Simulation summary

Within linear response in r2SCAN, yttrium monocarbide (C2/m) is found to have an electron-phonon coupling constant λ of 0.51.
AlNb3O8 (P-4m2) was studied in r2SCAN meta-GGA (remark: the magnetic order is undecided), where its net magnetic moment μ equals 0.12 μB per atom.
Within r2SCAN+D4, lanthanum nitride (R3m) is found to have a V/N of 18.6 A^3/atom. Measurements on LaN (Fm-3m) find a volume of 18.30 Å³/atom (diffraction).
Ba6IrAu (C2) was studied in r2SCAN meta-GGA, where its net magnetic moment μ equals 0.00 μB per atom.